Simulation summary

NaAsTi2O6 (C2/m) by DD-PBE0 → calculated band gap 3.51 eV
C₄SiTa₂Ti (P2/m, No. 10) by HSE06 → calculated band gap 0.00 eV
Al₂BP₃ (P3m1, No. 156) by HSE06 → calculated band gap 1.76 eV
OsP₄Ru (P2/m, No. 10) by GW (G0W0@HSE06) → calculated band gap 1.31 eV
gamma-indium monoselenide, -2.4% [112̄0] uniaxial strain, lateral dimensions fixed by r2SCAN+D4 → calculated band gap 1.00 eV; vs experiment: unstrained InSe (R3m): band gap 1.26 eV (300 K, Photoluminescence)
AuCu₄Zr (F4̄3m, No. 216) by mBEEF → calculated band gap 0.00 eV
AlNi₄Zn₃ (I4/mmm, No. 139), 2.5 GPa by HSE06 → calculated band gap 0.00 eV
Mo₆NbTa (P4/mmm, No. 123), (100) plane strained biaxially by +2% by r2SCAN+SOC → calculated band gap 0.00 eV
SrPbLaTaO6 (Cm), on the lattice of BaSrLaTaO6 by HSE06 → calculated band gap 4.31 eV
Cu₃PY (I4mm, No. 107), lattice fixed to that of YRh₃P by HSE06 → calculated band gap 0.00 eV
15R-silicon carbide by optB88-vdW → calculated band gap 2.12 eV; vs experiment: band gap 3.05 eV (15R, indirect, exciton gap)
two-layer pseudowollastonite (calcium metasilicate) (C2/c, No. 15), +2.4% [001] uniaxial strain, lateral dimensions fixed by optB88-vdW → calculated band gap 4.76 eV
C₂PbSi₅ (Cm, No. 8) by HISS → calculated band gap 0.00 eV
orthorhombic barium disilicide, under uniaxial strain of +0.5% in the [001] direction by DD-r2SCANH → calculated band gap 1.41 eV; vs experiment: unstrained BaSi2 (Pnma): band gap 1.3 eV
Ba₂In₃Mg (Cm, No. 8), (001) plane strained biaxially by +0.75% by HSE06 → calculated band gap 0.00 eV
Ga2S2Te (I41md) by r2SCAN → calculated band gap 2.48 eV
BiSeI (P21/m) by vdW-DF-cx → calculated band gap 1.25 eV; vs experiment: BiSeI (Pnma): optical gap 1.3 eV (light polarised E parallel to c)
zinc metatitanate (P1̄, No. 2) by r2SCAN+D3(BJ) → calculated band gap 3.63 eV; vs experiment: ZnTiO3 (R-3): band gap 3.1 eV
AlCoLiV (F4̄3m, No. 216), (001) plane strained biaxially by -2.4% by B1WC → calculated band gap 0.80 eV
HfZrO4 (I-4m2) by DD-PBE0 → calculated band gap 6.47 eV
Lu2YBiO6 (R3) by DSH → calculated band gap 5.06 eV
AsBiMg₄N₆ (Cm, No. 8) by TASK → calculated band gap 2.14 eV
Na3AuSe2 (R-3c) by DD-r2SCANH → calculated band gap 3.71 eV
CoNiPt₂ (P2/m, No. 10), +2.4% (001) biaxial strain, out-of-plane dimension fixed by HSE12 → calculated band gap 0.00 eV